DFT results

Q: What does MACE-MPA-0+D3(BJ) (machine-learned potential) give for YAl3O6 (R3)?
A: The E_form is -3.3 eV per atom.

Experiment gives ThTi2O6 (C2/m) a highest zone-centre phonon of 765 cm⁻¹ (brannerite (monoclinic), ceramic, Raman spectroscopy).
Task: estimate the PBEsol result for thorium brannerite (ThTi₂O₆) (remark: without LO-TO splitting).
Answer: top zone-centre optical mode 751 cm^-1

Task: estimate the SevenNet-l3i5 (machine-learned potential) result for monoclinic Ta₂YLaO₈ (No. 5) (-2.4% biaxial strain parallel to (100)).
Answer: cell volume per atom 13 Å³/atom

Q: What does r2SCAN give for tetragonal ZrHfPb₂O₆ (No. 99) (+1.6% biaxial strain parallel to (110))?
A: The cell volume per atom is 15 Å³/atom.

Measurements on NbCo2 (MgCu2 type, Fd-3m) find a band gap of 0 eV (a metal, no gap).
Q: What does LAK give for C36 NbCo2 (P63/mmc)?
A: The theoretical band gap Eg is 0.0 eV.

Task: estimate the r2SCAN result for orthorhombic SnSiO₄ (No. 47) (under 10 GPa pressure).
Answer: cell volume per atom 10 Å³/atom

Task: estimate the LDA result for SnGeO4 (Cmmm) (+2% uniaxial strain along [001]).
Answer: strain energy Es 4.220 meV atom⁻¹ and uniaxial stress σ (positive in tension) 6.502 GPa

Q: What does GW (G0W0 from PBE) give for otavite (CdCO3) (R-3c)?
A: The theoretical band gap Eg is 4.6 eV.